DFT results

CdHgBe3Se5 (Imm2), +1.2% uniaxial strain along [100] by PBE -> calculated E_gap 1.15 eV
cubic caesium lead chloride (Pm-3m) by MACE-MPA-0 (machine-learned potential) -> isotropic shear modulus μ (Hill approximation) 9.86 GPa, E_VRH 25.65 GPa, elastic constant C11 45.59 GPa, elastic constant C12 9.34 GPa, elastic constant C44 6.40 GPa, Poisson's ratio from the Hill-averaged bulk and shear moduli 0.300; vs experiment: shear modulus 5.67 GPa (cubic perovskite, 323 K, Hill average of single-crystal constants, pulse ultrasonic elastic constants), C44 5.04 GPa (by ultrasound), Poisson's ratio 0.373 (cubic perovskite, 323 K, Hill average of single-crystal constants, pulse ultrasonic elastic constants)